Simulation summary

trigonal Li$_{3}$LaBi$_{2}$ (P$\bar{3}$m1)
functional: DFT (PBEsol)
ρ$_{calc}$: 6.754 g cm⁻³
mean nearest-neighbour distance: 2.908 Å
cell length a: 4.687 Å
cell parameter along the c axis: 7.466 Å
La-site bond length averaged over the 14 nearest neighbours: 3.574 Å
measured: a = 4.701, c = 7.543 Å (200 K, diffraction)

tetragonal CaCdSe$_{2}$ (P4/mmm)
functional: r2SCAN meta-GGA
ρ$_{calc}$: 5.216 g cm⁻³
mean nearest-neighbour distance: 2.910 Å
cell length a: 4.116 Å
cell parameter along the c axis: 5.835 Å
Cd-site bond length averaged over the 6 nearest neighbours: 2.913 Å

monoclinic ScGaAu$_{2}$O$_{6}$ (P2/m)
functional: r2SCAN meta-GGA
ρ$_{calc}$: 8.243 g cm⁻³
mean nearest-neighbour distance: 1.985 Å
cell length a: 6.307 Å
cell parameter along the b axis: 3.067 Å
cell parameter along the c axis: 6.464 Å
angle β between the conventional lattice vectors a and c: 103.1 degrees

monoclinic WV$_{2}$N (C2/m)
functional: r2SCAN meta-GGA
ρ$_{calc}$: 10.57 g cm⁻³
mean nearest-neighbour distance: 1.991 Å
cell length a: 7.933 Å
cell parameter along the b axis: 4.296 Å
cell parameter along the c axis: 2.789 Å
angle β between the conventional lattice vectors a and c: 97.62 degrees

rhombohedral BaSb$_{2}$O$_{4}$ (R$\bar{3}$m)
functional: HSE06+D3
ρ$_{calc}$: 5.377 g cm⁻³
mean nearest-neighbour distance: 2.109 Å
cell length a: 3.893 Å
cell parameter along the c axis: 31.41 Å
average distance from the Sb site to its first coordination shell: 1.909 Å

NiInAs (P4/nmm)
functional: r2SCAN meta-GGA
ρ$_{calc}$: 7.870 g cm⁻³
mean nearest-neighbour distance: 2.588 Å
cell length a: 4.243 Å
cell parameter along the c axis: 5.824 Å
In-site bond length averaged over the 10 nearest neighbours: 2.890 Å

orthorhombic MgSbS (Pmn2$_{1}$)
functional: r2SCAN meta-GGA
ρ$_{calc}$: 4.256 g cm⁻³
mean nearest-neighbour distance: 2.489 Å
cell length a: 3.539 Å
cell parameter along the b axis: 5.805 Å
cell parameter along the c axis: 6.766 Å
Mg-site bond length averaged over the 6 nearest neighbours: 2.781 Å

tetragonal ZnAl$_{2}$SnP$_{4}$ (I$\bar{4}$2m)
functional: r2SCAN meta-GGA
ρ$_{calc}$: 3.491 g cm⁻³
mean nearest-neighbour distance: 2.392 Å
cell length a: 5.566 Å
cell parameter along the c axis: 11.12 Å
P-site bond length averaged over the 4 nearest neighbours: 2.410 Å

rhombohedral NbSn$_{2}$S$_{6}$ (R$\bar{3}$)
functional: r2SCAN+D3(BJ)
ρ$_{calc}$: 4.284 g cm⁻³
mean nearest-neighbour distance: 2.506 Å
cell length a: 6.341 Å
cell parameter along the c axis: 17.45 Å
Nb-site bond length averaged over the 6 nearest neighbours: 2.483 Å

tetragonal W$_{2}$NbIr (P4$_{2}$/mmc)
functional: r2SCAN meta-GGA
ρ$_{calc}$: 16.97 g cm⁻³
mean nearest-neighbour distance: 2.586 Å
cell length a: 5.053 Å
cell parameter along the c axis: 5.002 Å
W-site bond length averaged over the 14 nearest neighbours: 2.925 Å

tetragonal ZnSn$_{4}$Se$_{5}$ (I4)
functional: DFT (PBEsol)
ρ$_{calc}$: 6.168 g cm⁻³
mean nearest-neighbour distance: 2.714 Å
cell length a: 9.181 Å
cell parameter along the c axis: 5.973 Å
Zn-site bond length averaged over the 6 nearest neighbours: 2.780 Å

CsAgSe (P4/nmm)
functional: HSE06 hybrid DFT
ρ$_{calc}$: 5.667 g cm⁻³
mean nearest-neighbour distance: 3.075 Å
cell length a: 4.743 Å
cell parameter along the c axis: 8.329 Å
Cs-site bond length averaged over the 9 nearest neighbours: 3.673 Å